Within DFT (r2SCAN), neutral antisite Au on the Ru sublattice in tetragonal Ru-Au-Zn compound RuAuZn2 (space group #123) (32-atom cell) is found to have a density of states within about 0.4 eV of the Fermi level of 0.320 states/eV per atom.
Within MS-B86bl, the (10-10) surface of MgZrSb2 (space group P-3m1) (7.1 Å film) is found to have a work function of 4.50 eV.
In the lab, LiAlSe2 (Pna21) shows a band gap of 3.6 eV (powder, optical band gap). Within DFT (LDA), tetragonal LiAlSe2 (lithium aluminum selenide) (space group #122) is found to have a calculated band gap of 2.81 eV.
Within DFT (r2SCAN), La substituting for Eu in EuFe2Si2 (space group I4/mmm) (1 in 5) (remark: doubtful) is found to have a substitution energy of -0.26 eV.
Au substituting for Mg in MgZnSi2P4 (space group I-4) (1 in 5) was studied in DFT (LDA) (remark: doubtful), where its net spin moment of the cell equals 0.246 μB and its largest spin moment on one atom equals 0.039 μB.
tetragonal Cs2MgI4 (cesium magnesium iodide) (space group #139) was studied in hybrid DFT (HSE06), where its lattice constant a equals 5.903 Å, its lattice constant c equals 18.94 Å, its density equals 4.014 g/cm³, its mean distance to the nearest neighbour equals 3.204 Å and its shortest distance between two atoms equals 2.906 Å.
Within HISS, the (001) facet of tetragonal W-Ir compound WIr8 (space group #139) (7.7 Å film) (remark: doubtful: it includes the strain energy of another functional's geometry) is found to have a surface energy of 3.97 J/m².
Within PET-OMat-S (machine-learned potential), trigonal InAlN2 (indium aluminum nitride) (space group #156) is found to have a volume of 13.3 Å³ per atom.
Within hybrid DFT (HSE06), the (010) facet of monoclinic Ir-Cu compound IrCu (space group #12) (8.0 Å film) is found to have a density of states within about 0.2 eV of the Fermi level of 0.493 states/eV per atom.
Within HISS, the (010) facet of tetragonal Cs2AgCl7 (cesium silver chloride) (space group #139) (7.6 Å film) is found to have an ionization energy of 8.17 eV.
Within DFT-PBEsol, substitutional vanadium on the Te site in a sheet of Ti2TeSe6 (1 in 5) is found to have a substitution energy of -1.66 eV.
The (010) facet of orthorhombic Ca-Mg-Ni-In compound CaMgNi2In4 (space group #38) (10.5 Å film) was studied in r2SCAN+rVV10, where its work function equals 4.05 eV.
Within r2SCAN+rVV10, substitutional Cr on the Mg site in ilmenite-type MgTiO3 (1 in 14) is found to have a net spin moment of the cell of 4 μB and a largest spin moment on one atom of 2.796 μB.
The neutral Si vacancy in rhombohedral YSiO (space group #166) (24-atom cell) was studied in hybrid DFT (HSE06) (remark: doubtful), where its net spin moment of the cell equals 0.500 μB and its largest spin moment on one atom equals 0.050 μB.
Within DFT (r2SCAN), tetragonal Li2RaSnSe4 (lithium radium tin selenide) (space group #121) is found to have an electron effective mass of 0.49 electron masses.
Substitutional Hf on the Ta site in tetragonal Ta-Co compound Ta2Co (space group #140) (1 in 16) was studied in hybrid DFT (HSE06), where its density of states within about 0.4 eV of the Fermi level equals 0.639 states/eV per atom.